Computed values

## Ta4W4SiCN4 (C222), in the Ta4Nb4SiCN4 lattice
PBEsol results
mean nearest-neighbour (NN) spacing: 2.138 Å
mean W-site bond distance (CN = 5): 2.276 Å

## PrBiTe2Cl2 (P4mm), +1% axial strain in the [110] direction
MACE-MPA-0+D3(BJ) (machine-learned potential) results
cell volume per atom: 28.0 Å³/atom

## KRbCo2O3 (R-3m)
CHGNet 0.3.0 (machine-learned potential) results
remark: not the ground state
softest optical mode frequency at q = 0 (negative if unstable): -77.20 cm-1

## BaCaTi2O6 (P4mm), in the BaSrTi2O6 lattice
PBE results
remark: doubtful
electron effective mass m*: 0.70 mₑ

## SnSiO4 (P-3m1)
LAK results
cell volume per atom: 21.9 Å³/atom

## Cs2AgGaCl6 (P-3m1), uniaxially strained by +2.4% along [0001], zero transverse strain
SevenNet-l3i5+D3(BJ) (machine-learned potential) results
remark: without LO-TO splitting
highest phonon wavenumber at q = 0 (without LO–TO splitting): 257 cm-1

## ordered Zr0.5Ti0.5N (R-3m), at 20 gigapascals
PET-OMat-S (machine-learned potential) results
cell volume per atom: 10.2 Å³/atom

## ordered In0.8Al0.2P (R3m), under biaxial strain of +1.2% in the (10-10) plane
PET-OMat-S (machine-learned potential) results
strain energy: 2.835 meV atom⁻¹
average of the two in-plane principal stresses (tension taken as positive): 1.461 GPa

## Li8PbO6 (R-3), at 2.5 GPa
PBEsol results
cell volume per atom: 9.0 Å³/atom
lab value: Li8PbO6 (R-3) at ambient pressure: volume = 9.24 Å³/atom (diffraction)

## InB4Ge (Pmmm)
PBE results
electronic DOS in a window of about ±0.2 eV centered on the Fermi energy: 0.295 states/eV per atom

## Ag2ZnGeH8 (P3m1)
PET-MAD-S 1.6 (machine-learned potential) results
softest optical mode frequency at q = 0 (negative if unstable): -1033 cm-1

## Li4Fe5Sb3O16 (P1)
r2SCAN results
largest local magnetic moment (spin contribution): 4.090 μ_B